Ce6Mg23C (Fm-3m): theory against experiment

Volume
- calculated, DFT (r2SCAN): 25.2 Å³/atom
- experiment: 25.59 Å³/atom (298 K, diffraction)